Simulation summary

Within r2SCAN+rVV10, CsKPtP2 (Cmcm) is found to have a mean Bader basin volume (Cs) of 36.3 Å³, a mean Bader basin volume (K) of 20.8 Å³, a mean Bader basin volume (Pt) of 23.7 Å³ and a mean Bader basin volume (P) of 28.7 Å³. In the lab, KSi (P-43n) shows a volume of 31.40 Å³/atom (293 K, diffraction). Within r²SCAN, potassium monosilicide (I41/acd) is found to have a volume of 30.1 Å³/atom. CaLaGe3 (Cmcm) was studied in r²SCAN, where its plasma frequency equals 2.93 eV, its rms Fermi velocity equals 4.64 ×10⁵ m/s, its resistivity times mean free path equals 28.6 ×10⁻¹⁶ Ω m², its lowest plasma frequency equals 2.14 eV, its highest plasma frequency equals 3.80 eV and its resistivity times mean free path along best axis equals 18.2 ×10⁻¹⁶ Ω m². Within r²SCAN, FeCo2Ni (P4/mmm) is found to have an absorption of a small sphere in water (400 to 700 nm) of 14 μm²/μm³ and an absorption of a small sphere in water (700 to 1350 nm) of 4.8 μm²/μm³. rubidium hexabromoantimonate(IV) (Fm-3m) was studied in r2SCAN+rVV10, where its states at the Fermi level equals 0.34 per eV per atom. Within r2SCAN+U, CoRuF6 (R-3) is found to have a bulk modulus of 36 GPa. Ti6O (Cmmm) was studied in r²SCAN, where its elastic constant (C44) equals 81.3 GPa, its elastic constant (C55) equals 76.8 GPa and its elastic constant (C66) equals 82.1 GPa. Within r²SCAN, ScHf3Fe4 (R-3m) is found to have a states at Fermi level with spin-orbit coupling of 0.25 per eV per atom and a cohesive energy with spin-orbit coupling of 5.15 eV/atom.